First-principles data

1. Cs12Pb11MgBr24Cl12 (C2/m): HSEsol volume 35.6 Å3/atom
2. Ba8Bi4O3 (I4/mmm): r2SCAN+rVV10 volume 35.0 Å3/atom
3. orthorhombic holmium ferrite: HSE06 hybrid DFT volume 11.1 Å3/atom [experimental value: volume = 11.22 Å³/atom (diffraction)]
4. Ag16Zn8HfSi7O32 (P1): r2SCANh volume 13.2 Å3/atom
5. Bi2TiO5 (Cmc21): r2SCAN+D4 volume 15.5 Å3/atom
6. Pb27Ti2TaO33 (P1): r2SCAN+rVV10 volume 18.0 Å3/atom
7. Hf3AlO (Cmcm): r2SCAN+rVV10 volume 16.3 Å3/atom
8. Hf2TaC3 (C2/m): r2SCAN meta-GGA volume 12.0 Å3/atom
9. Sc32SiSb31 (Im-3m): DFT (PBEsol) volume 22.7 Å3/atom
10. Sc12Co6In (Im-3): r2SCAN meta-GGA volume 19.1 Å3/atom
11. Cd5TeS4 (I-4m2): HSE06 hybrid DFT volume 27.3 Å3/atom
12. V13Cr3 (Amm2): r2SCAN meta-GGA volume 12.8 Å3/atom
13. CaNi3Ga2 (P6/mmm): r2SCAN meta-GGA volume 14.8 Å3/atom
14. Bi3TeS6 (P21/m): DFT-LDA volume 24.0 Å3/atom
15. Mg2ZnO3 (P-3m1): r2SCAN meta-GGA volume 9.4 Å3/atom
16. CaCoPt2Si2 (Cmmm): r2SCAN meta-GGA volume 15.5 Å3/atom